First-principles data

TaRuN in P4/nmm, No. 129 | PBE | V/N: 12.2 Å^3/atom
AlB2P3 in I-4m2, No. 119 | PBEsol | m_h* (harmonic average over directions): 0.307 m0
CuAl4 in I4/m, No. 87, (001) surface plane, 7.9 Å film | PBEsol | near-Fermi-level density of states (DOS, window half-width ≈ 0.2 eV): 0.306 states/eV per atom
AlGa2N3 in Imm2, No. 44 | PBEsol | calculated minimum direct band gap: 2.413 eV; vs observed: AlGa2N3 (alloy, P63mc): band gap = 4.09 eV (film, photoluminescence peak)
YSc2InN4 in P4mm, No. 99, point defect Hf_Sc (site 1 of 2), 1 in 8 | TPSS (remark: doubtful) | total magnetization of the cell: 0.333 μ_B | maximum local spin moment: 0.037 μ_B
Ge2SiN4 in I-42d, No. 122, vanadium dopant on a Si site, 1 in 4 | LDA | calculated largest eigenvalue gap in the neighborhood of the Fermi level: 1.514 eV | calculated occupied-unoccupied gap: 0.378 eV
FeNiI4 in P21/m, No. 11, two-dimensional crystal, 1 layer | rVV10 | mean nearest-neighbour distance: 2.788 Å | thickness between the outermost atoms: 3.380 Å | length of lattice vector a: 3.995 Å | cell length b: 13.90 Å
CoNi2Si6 in I4/mmm, No. 139, (100) surface plane, 3.8 Å film | PBEsol | near-Fermi-level density of states (DOS, window half-width ≈ 0.2 eV): 0.420 states/eV per atom
NbMoN2 in P-6m2, No. 187 | r2SCAN | enthalpy of formation: -0.85 eV per atom
CdTeMoO6 in P-421m, No. 113, two-dimensional crystal, 1 layer | LDA | VBM depth below vacuum: 8.23 eV
TiPdAlAs in Pmn21 | PBE | near-Fermi-level density of states (DOS, window half-width ≈ 0.4 eV): 0.735 states/eV per atom
Fe4Ni in C2/m, No. 12, (100) surface plane, 5.7 Å film | PBE | near-Fermi-level density of states (DOS, window half-width ≈ 0.2 eV): 1.057 states/eV per atom | near-E_F spin polarization: -64.90 % | maximum local spin moment: 2.829 μ_B
Ta4Nb2AsPC4 in Cm, No. 8 | LAK | calculated E_gap: 0.00 eV
InAl2AsBi2 in Cm, No. 8, (010) surface plane, 4.5 Å film | PBE | calculated E_gap: 1.17 eV
ordered InP0.5As0.25Sb0.25 in P-42m, No. 111, point defect Si_Sb, 1 in 4 | PBEsol (remark: doubtful) | substitution energy E_sub: 0.90 eV
Hf2Ti4C3N3 in C2, No. 5 | r2SCAN | length of lattice vector a: 5.387 Å | cell length b: 9.310 Å | lattice constant c: 5.388 Å